DFT results

With MS2, we obtain for cubic AuGaLi2 in #216 a cell volume per atom of 14 Å³ per atom. Measurements on AuGaLi2 (F-43m) find a volume of 14.81 Å³/atom (diffraction).
With GFN1-xTB (tight binding), we obtain for rhombohedral ordered GaAs0.75Sb0.25 in #160 (-2.4% (0001) biaxial strain) a cell volume per atom of 24 Å³ per atom.
With DFT-LDA, we obtain for Ge2Bi2Te5 in R3m a cell volume per atom of 30 Å³ per atom.
Calculations on hexagonal Cu2La in #191 with WC yield a cell volume per atom of 20 Å³ per atom. Experimentally, it has a volume of 20.76 Å³/atom (diffraction).
Calculations on Ba2ZrRuO6 in Fm-3m (at 1.5 GPa) with GGA-PBEsol yield a cell volume per atom of 13 Å³ per atom.
Calculations on WTaAl2 in P3m1 with PET-MAD-S 1.6 (machine-learned potential) yield a cell volume per atom of 16 Å³ per atom.
With GGA-PBE, we obtain for monoclinic ordered PbS0.5Se0.5Te in #12 a cell volume per atom of 35 Å³ per atom.
Calculations on hexagonal CsO9W3 in #191 with GGA-PBEsol yield a cell volume per atom of 14 Å³ per atom.
With GGA-PBEsol, we obtain for cubic CsPbF3 in Pm-3m a cell volume per atom of 22 Å³ per atom. As measured, CsPbF3 (Pm-3m) has a volume of 21.77 Å³/atom (diffraction).
With LAK, we obtain for Al2InGaO6 in R3 a cell volume per atom of 10 Å³ per atom.
Calculations on orthorhombic C2MoNb in #25 (-0.5% (001) biaxial strain) with DFT-LDA yield a cell volume per atom of 11 Å³ per atom.
With GGA-PBEsol, we obtain for anatase-type O2Sn (-4.5% (100) biaxial strain) a cell volume per atom of 13 Å³ per atom. Measurements on unstrained O2Sn (P42/mnm) find a volume of 11.92 Å³/atom (diffraction).
Calculations on In3GaSe4 in P3m1 with PET-OMAD-S+D3(BJ) (machine-learned potential) yield a cell volume per atom of 26 Å³ per atom.
With revPBE+D3(BJ), we obtain for monoclinic Al6As2N3P in #8 (uniaxially strained by -4.5% along [001]) a cell volume per atom of 15 Å³ per atom.
Calculations on Bi4AsO4Br in C2/m (-1% biaxial strain in the (001) plane) with SevenNet-l3i5 (machine-learned potential) yield a cell volume per atom of 20 Å³ per atom.
With SevenNet-0 (machine-learned potential), we obtain for MnFeCo3Ni3 in P-4m2 a cell volume per atom of 11 Å³ per atom.
With GGA-PBEsol, we obtain for monoclinic Ag2LaNaZn2 in #8 (uniaxially strained by -1.6% along [010]) a cell volume per atom of 21 Å³ per atom.
With PBE+D3(BJ), we obtain for rhombohedral Bi2Te3 in #166 a cell volume per atom of 34 Å³ per atom. Experiment gives it a volume of 33.87 Å³/atom (diffraction).
Calculations on cubic AuBe in #221 with DFT-LDA yield a cell volume per atom of 12 Å³ per atom. Experiment gives AuBe (P213) a volume of 12.71 Å³/atom (diffraction).
With GGA-PBE, we obtain for rhombohedral ordered Mg0.625Zn0.375O in #160 (+0.5% (0001) biaxial strain) a cell volume per atom of 10 Å³ per atom.
With DFT-LDA, we obtain for hexagonal Mo3NbTe8 in #187 a cell volume per atom of 25 Å³ per atom.
With PET-MAD-S 1.6 (machine-learned potential), we obtain for orthorhombic BRe3 in #63 (uniaxially strained by -1% along [100]) a cell volume per atom of 12 Å³ per atom. In the lab, unstrained BRe3 (Cmcm) shows a volume of 12.21 Å³/atom (diffraction).
With WC, we obtain for cubic OSSn in #198 a cell volume per atom of 16 Å³ per atom.
With PET-OMAD-S (machine-learned potential), we obtain for In3AlN4 in Pm (-3% biaxial strain in the (001) plane) a cell volume per atom of 14 Å³ per atom.
Calculations on Sr2SeSO2 in Cc with GGA-PBEsol (remark: doubtful: the cells may differ in a second way, such as a distortion that only some of them made, so their differences needn't come from the stated change) yield a cell volume per atom of 21 Å³ per atom.
With r²SCAN, we obtain for monoclinic ordered Cd0.25Zn0.75Se0.5Te0.5 in #6 a cell volume per atom of 27 Å³ per atom.
With PBE+D3(BJ), we obtain for β-HfNBr in R-3m a cell volume per atom of 18 Å³ per atom. In experiments on HfNBr (Pmmn), the volume is 21.12 Å³/atom (diffraction).
Calculations on orthorhombic NiPtW2 in #25 with EAM (force field) yield a cell volume per atom of 15 Å³ per atom.
With DFT-LDA, we obtain for TaNbO5 in Pm (-1% uniaxial strain along [001]) a cell volume per atom of 13 Å³ per atom.
Calculations on orthorhombic Mo3NbW2 in #35 (-3% (010) biaxial strain) with r²SCAN yield a cell volume per atom of 16 Å³ per atom.
Calculations on tetragonal O4TaTi in #115 with SevenNet-l3i5 (machine-learned potential) yield a cell volume per atom of 10 Å³ per atom.
With r²SCAN, we obtain for InY2AlN4 in P-4m2 a cell volume per atom of 15 Å³ per atom.